Calculated properties

GFN1-xTB (tight binding) gives Mo3WS6Se2 (Cm) (remark: doubtful: it relaxed to a cell whose proportions differ from the given one's by over 8%) a harmonic mean of the directional hole effective masses of 0.896 m0. PBE predicts that scheelite zirconium orthogermanate ((110) in-plane biaxial strain of +1.2%) has a calculated minimum direct energy gap of 3.902 eV. SevenNet-l3i5 (machine-learned potential) predicts that SnInAg (P3m1) has a volume per atom of 24.5 A^3/atom. PBE+U predicts that Zn5Fe2Sr2F18 (P-1) has a max. atomic spin moment ms of 3.780 Bohr magnetons. GFN1-xTB (tight binding) predicts that GeSi5N8 (Pm) ((001) in-plane biaxial strain of -3%) has a harmonic mean of the directional hole effective masses of 2.006 m0, a strain energy per atom of 21.58 meV per atom and a mean biaxial stress (tension positive) of -10.19 GPa. PBE predicts that Cd2HgS2Se (P3m1) (remark: doubtful) has a Hill-averaged shear modulus GH of 14.33 GPa, a Hill Young's modulus EH of 39.18 GPa, an elastic tensor component C11 of 72.93 GPa, an elastic tensor component C12 of 40.81 GPa, an elastic tensor component C13 of 33.76 GPa and an elastic tensor component C33 of 79.59 GPa. PBEsol predicts that FeTiLa2O6 (P4/mmm) has an electronic DOS g(EF) of 0.451 states/eV per atom and a spin polarization ratio near the Fermi energy of -64.87 %. r2SCAN predicts that PdPtFe2 (Pmm2) (in the unit cell of Fe2PtNi) has a net magnetization of 1.62 μ_B/atom. Experimentally, Co0.5Ni0.5 (alloy, Fm-3m) has a saturation moment per atom of 1.14 μB. LDA gives NiCo (R-3m) a net magnetization of 1.10 μ_B/atom. As measured, unstrained ZrSi2 (Cmcm) has a volume of 16.79 Å³/atom (diffraction). PBEsol predicts that C49 zirconium disilicide ((001) in-plane biaxial strain of -1%) has a volume per atom of 16.1 A^3/atom. PBEsol gives In5AlAs6 (Cm) (under uniaxial strain of -2% in the [010] direction) a d_max from As to its first coordination shell of 2.641 Å and an average transverse strain of 0.586 %. PBE gives cubic Laves phase Fe2Y ((111) in-plane biaxial strain of -3%) a volume per atom of 15.5 A^3/atom. PBE+U gives Sr4CoTaO8 (Cmmm) a lattice parameter a of 5.509 Å, a b lattice parameter of 12.77 Å and a length of lattice vector c of 5.492 Å. PBEsol predicts that Hf4CN2 (Cmme) has a volume per atom of 13.3 A^3/atom. PBE0@PBE gives an atomically thin sheet of platinum ditelluride (uniaxially strained by +0.75% along a shortest lattice vector) an E_vac − E_VBM of 5.36 eV. PET-OMat-S (machine-learned potential) predicts that Cu3CS (Amm2) (remark: without LO-TO splitting) has a highest phonon wavenumber at q = 0 (without LO–TO splitting) of 572 cm⁻¹.